First-principles data

formula	space group	system	theory	volume per atom [Å³/atom]	experiment
ScHf2Pt3 intermetallic	#123	-	DFT-r2SCAN	18.2	-
Zr2TiC	P-6m2	-	DFT-r2SCAN	17.2	-
Sc2HfSnC (scandium hafnium tin carbide)	#123	-	DFT-r2SCAN	18.3	-
Hf5Ga2C3 (hafnium gallium carbide)	#166	under 8 GPa	DFT-PBEsol	14.5	-
B2 AuMg	-	-	OFR2	17.1	volume = 17.48 Å³/atom (diffraction)
BaCu2Ga intermetallic	#12	-	DFT-PBEsol	21.7	-
Na2HgSiS4	#121	-1.5% uniaxial deformation along [110]	DFT-HSE06	24.2	-
HfAuCu4 intermetallic	#216	-	DFT-HSE06	13.9	-
LaTi2Ga2	I4/mmm	-	PET-OMat-S (machine-learned potential)	21.4	-
LaScO4 (lanthanum scandium oxide)	#8	-	r2SCAN+D3(BJ)	12.9	-
MgCd3S2Se2	#160	under 3 GPa	vdW-DF3-opt1	24.9	-
AlB3PNAs2	#8	-	r2SCAN+SOC	12.8	-
Ti6PdPt intermetallic	#200	ε_biax = +2.25% in the (110) plane	r2SCAN+D3(BJ)-ATM	16.1	-
CrFe4Pd intermetallic	#216	-	mBEEF	13.2	-
Rh5Ni	P4/mmm	+2% uniaxial strain along [001]	DFT-PBEsol	13.1	-
elpasolite Cs2NaLuCl6	-	-	PET-MAD-S 1.6+D3(BJ) (machine-learned potential)	29.3	-